First-principles data

Ge6SiC (P3m1, #156), +1.5% biaxial strain in (0001), no Poisson relaxation / PET-OMAD-S (machine-learned potential) / lowest q = 0 optical phonon frequency ν_opt (minus sign if imaginary) 48.97 cm-1
MnCa2O3 (Immm, #71) / BLYP / E_form -2.70 eV/atom
inverse Heusler Fe2CoSi (F-43m), -0.75% biaxial strain in the (001) plane / r²SCAN / net spin moment 1.31 Bohr magnetons per atom [observed: unstrained Fe2CoSi (F-43m): saturation moment per atom = 1.3 μB (polycrystal, 1.8 K, SQUID magnetometry)]
MoZnN2 (P6_3/mmc, #194) / PET-MAD-S 1.6 (machine-learned potential) (remark: without LO-TO splitting) / maximum zone-center phonon frequency (no LO-TO splitting) 746 cm-1
NaRbTe (P-62m) / GGA-PBEsol (remark: doubtful) / mean high-frequency relative permittivity 4.924 / polarization-averaged long-wavelength refractive index 2.219
GaAuLaCd (F-43m, #216) / GGA-PBEsol / E_form -0.55 eV/atom
ZnCoZrSc (P4mm, #99), +4.5% shear deformation between [001] and [100] / r²SCAN / computed E_gap 0.00 eV
Zn2Mg3Te5 (I-4m2, #119) / PBE0 / computed minimum vertical band gap 3.186 eV
indium(II) sulfide (Pnnm, #58), biaxially strained by -1.2% in the (100) plane / GGA-PBEsol (remark: doubtful: it relaxed to a cell whose proportions differ from the given one's by over 8%) / E(ε) − E(0) 1.280 meV/atom / ⟨σ∥⟩ (tension positive) -0.734 GPa
HgNa2SiS3Se (Cm, #8), in the Ag2HgSiS3Se lattice / evGW0@PBEsol / computed minimum vertical band gap 3.008 eV
Ru2VZr (Fm-3m, #225) / HISS / mean atomic volume 15.0 A^3/atom
Ag2CaTe2 (P-3m1, #164) / WC / bulk modulus K 54 GPa
Al2B3N4P (Imm2, #44) / GGA-PBEsol / isotropic shear modulus μ (Hill approximation) 174.5 GPa / VRH-averaged elastic modulus E 420.6 GPa / Poisson's ratio (Voigt–Reuss–Hill average) 0.205 / empirical-model Hv 26.34 GPa / polycrystalline longitudinal sound velocity 11.96 km/s
AlPt2Ti2Sb (I-42d, #122) / DD-RSH-CAM / computed minimum vertical band gap 1.187 eV
infinite-layer NiLaO2, biaxially strained by -1.6% in the (001) plane / HSEsol (remark: doubtful) / lowest q = 0 optical phonon frequency ν_opt (minus sign if imaginary) -162.2 cm-1
ScFe2MoN (P4/mmm, #123) / GGA-PBEsol (remark: not the ground state) / lowest q = 0 optical phonon frequency ν_opt (minus sign if imaginary) 156.5 cm-1